According to hybrid DFT (HSE06), LiTa3O8 (space group P21/c) has a theoretical smallest direct gap of 5.260 eV.
According to DFT-PBEsol, ordered GeS₀.₂Se₀.₆Te₀.₂ (space group #160) (R3m chemical order, 21% hetero-pairs) has a V/N of 22.2 Å³ per atom.
At the hybrid DFT (HSE06) level, K2H4CoSe2O10 (space group P-1) shows a power reflection coefficient at 589 nm of 5.828 %, a real part of the complex refractive index at 589 nm of 1.637, a k at 589 nm of 0.000, a real part of the complex refractive index at 193 nm of 1.863 and a k at 193 nm of 0.109.
In experiments on unstrained Ta3Au (Pm-3n), the volume is 17.78 Å³/atom (diffraction). According to DFT-PBEsol, A15 Ta₃Au (ε_biax = -1% in the (111) plane) has a V/N of 17.2 Å³ per atom.
According to hybrid DFT (HSE06), RbZnSeH (space group #166) has a volumetric mass density of 4.063 g/cc, a nearest-neighbor distance averaged over all atoms of 2.225 Å, a cell length a of 4.152 Å, a lattice parameter c of 37.90 Å and an average Rb-site bond length (6 nearest neighbors) of 3.096 Å.
At the DFT (r2SCAN) level, W2MnPtNi2 (space group P4mm) (remark: not the ground state) shows a V/N of 13.6 Å³ per atom.
According to DFT (LDA), MoPt₃ (space group #221) (ε_biax = +0.75% in the (001) plane) has a theoretical bandgap of 0.00 eV.
According to hybrid DFT (HSE06), RuGa2 (space group Fddd) (on the lattice of FeGa2) has a nearest-neighbor distance averaged over all atoms of 2.477 Å and an average Ru-site bond length (10 nearest neighbors) of 2.582 Å.
At the DFT (r2SCAN) level, RuAlC (space group P21/m) shows an E_form of 0.32 eV/atom.
At the PBEsol+D3(BJ) level, dimagnesium carbide (Mg₂C) (space group #225) (ε_biax = -0.75% in the (001) plane) shows a harmonic average of the effective mass of holes over crystal directions of 0.686 m₀, a ΔE vs. the undeformed cell of 1.486 meV per atom and a mean in-plane stress σ_∥ (positive = tensile) of -2.356 GPa.
According to MACE-MPA-0 (machine-learned potential), titanium monosilicide (TiSi) (space group #198) has a V/N of 15.3 Å³ per atom.
According to DFT-PBEsol, MnNi₅Cu₂ (space group #139) (P = 8 GPa) has a total magnetic moment per atom of 0.58 μB/atom.
At the AM05 level, KVCl6 (space group F-43m) (remark: doubtful) shows a harmonic average of the effective mass of holes over crystal directions of 1.945 m₀.
According to r²SCAN+rVV10, MgPd₅Cd₂ (space group #139) has an E_form of -0.47 eV/atom.
At the B3PW91 level, Sn₂GeTe₃ (space group #15) shows a theoretical bandgap of 0.73 eV.
At the r²SCAN+D3(BJ) level, Ga4Se3S (space group Cm) (+2.25% shear strain between [010] and [100]) shows a nearest-neighbor distance averaged over all atoms of 2.405 Å, a minimum first-shell distance around S of 2.344 Å and a d_max from S to its first coordination shell of 2.361 Å.
At the MS0 level, diindium tritelluride (In₂Te₃) (space group #43) shows a DOS near E_F (about ±0.2 eV) of 0.199 states/eV per atom.
According to DFT-PBEsol, silicon dioxide (SiO₂) (space group #19) has a harmonic average of the effective mass of holes over crystal directions of 1.789 m₀.
When InSeBr (CdCl2 type, R-3m) is measured, the density is 5.11 g/cm³ (experimental density, not X-ray). According to HSE06+D3, indium selenide bromide (InSeBr) (space group #156) has a cell length a of 3.949 Å, a lattice parameter c of 6.421 Å, a volumetric mass density of 5.241 g/cc and a nearest-neighbor distance averaged over all atoms of 2.721 Å.
According to LAK, Cr2B3 (space group Cmcm) has a DOS near E_F (about ±0.2 eV) of 0.541 states/eV per atom.
According to hybrid DFT (HSE06), anti-B-sesquioxide-type Mg3N2 (space group C2/m) has a conduction-band effective mass of 0.20 m₀.
According to rVV10, LiTlO (space group #59) has a K_0 of 33 GPa.
At the DFT-PBEsol level, AuTaBr₆ (space group #148) (P = 8 GPa) shows a V/N of 23.1 Å³ per atom.
According to PET-MAD-S 1.6 (machine-learned potential), MgPb3S3Se (space group R3m) has a Voigt–Reuss–Hill shear modulus of 27.83 GPa, a VRH-averaged elastic modulus E of 72.01 GPa, a c11 of 85.43 GPa, a c12 of 39.48 GPa, a c13 of 45.17 GPa and a c33 of 95.66 GPa.